Simulation summary

InAu2Na in #194; DFT-r2SCAN; ρ_calc 10.45 g/cm3; formation energy with respect to competing phases 47 meV atom⁻¹; cohesion energy 2.90 eV atom⁻¹; N(EF) 0.34 per eV per atom
Co2BiRbO6 in #12; DFT-HSE06; computed lowest direct bandgap 3.62 eV
RbTaS3 in Pnma; r2SCAN+rVV10; computed band gap 1.29 eV
AuAgS in #12; r2SCAN+rVV10; magnetic moment 0.00 μB/atom
RuNiLa2O6 in #148; DFT-r2SCAN; largest atom-resolved magnetic moment 1.59 μ_B; spontaneous magnetization 0.00 T
PbTl4O3 in #156; DFT-r2SCAN; V/N 23.1 Å3/atom
Th2SrRa3O8 in #8; DFT-r2SCAN; ρ_calc 7.95 g/cm3; formation energy with respect to competing phases 56 meV atom⁻¹; cohesion energy 6.19 eV atom⁻¹
AlPO4 in #8; DFT-PBE; V/N 19.0 Å3/atom; vs measured: AlPO4 (P3121): volume = 12.89 Å³/atom (diffraction)
Ni5Te3 in #139; r2SCAN+rVV10; V/N 17.0 Å3/atom
LiCuO2 in C2/m; DFT-r2SCAN; magnetic moment 0.00 μB/atom
HgCuSbSe2S in #36; r2SCAN+rVV10; ρ_calc 6.54 g/cm3; formation energy with respect to competing phases 98 meV atom⁻¹; cohesion energy 2.88 eV atom⁻¹
orthorhombic Ba2SiO4 in Pnma; an optimally tuned hybrid (PBE-based, with a spin-orbit correction); min. direct gap minus Eg (optimally tuned hybrid DFT) 0.00 eV